Computed values

wurtzite SnC (P63mc) by PET-OMAD-S+D3(BJ) (machine-learned potential) => mean atomic volume 15.6 Å³/atom
Zn4S3O (P-43m) by PET-OMAD-S+D3(BJ) (machine-learned potential) => mean atomic volume 16.7 Å³/atom
ordered NaAgTe0.5Se0.5 (P4mm) by DFT (r2SCAN) => mean atomic volume 23.7 Å³/atom
ordered GaP0.5Sb0.5 (R-3m) by PET-OMat-S (machine-learned potential) => mean atomic volume 20.7 Å³/atom
tantalum tetratelluride (TaTe4) (P4/mcc) by DFT-LDA => mean atomic volume 28.1 Å³/atom; vs experimental value: TaTe4 (P4cc): volume 28.89 Å³/atom (diffraction)
ordered CsSn2Cl2.5Br2.5 (Cm) by DFT-LDA => mean atomic volume 29.0 Å³/atom
Sn3S2Se4 (Cm) by SevenNet-l3i5+D3(BJ) (machine-learned potential) => mean atomic volume 25.1 Å³/atom
ordered ZnTe0.25Se0.5S0.25 (P-42m) by DFT (PBEsol) => mean atomic volume 22.9 Å³/atom
cubic perovskite CsCdBr3 (Pm-3m) by DFT (r2SCAN) => mean atomic volume 34.1 Å³/atom; vs experimental value: volume 30.28 Å³/atom (diffraction)
potassium bifluoride (KHF2) (I4/mcm) by RPBE => mean atomic volume 15.8 Å³/atom; vs experimental value: volume 13.68 Å³/atom (diffraction)
cadmium telluride (CdTe) by DFT (PBE) => mean atomic volume 36.3 Å³/atom; vs experimental value: volume 34.01 Å³/atom (diffraction)
Sb8S6Te5Se (Pm) by PBE+D3(BJ) => mean atomic volume 27.6 Å³/atom
Janus SnSSe (P3m1) by MACE-MPA-0+D3(BJ) (machine-learned potential) => mean atomic volume 24.0 Å³/atom
GeSc2Se2Te2 (Imm2) by DFT (PBEsol) => mean atomic volume 25.4 Å³/atom
Ba3NBi (Pm-3m) by PET-MAD-S 1.6+D3(BJ) (machine-learned potential) => mean atomic volume 32.9 Å³/atom
ordered TlInI0.5Cl0.5Br (P4mm) by MACE-MPA-0 (machine-learned potential) => mean atomic volume 36.1 Å³/atom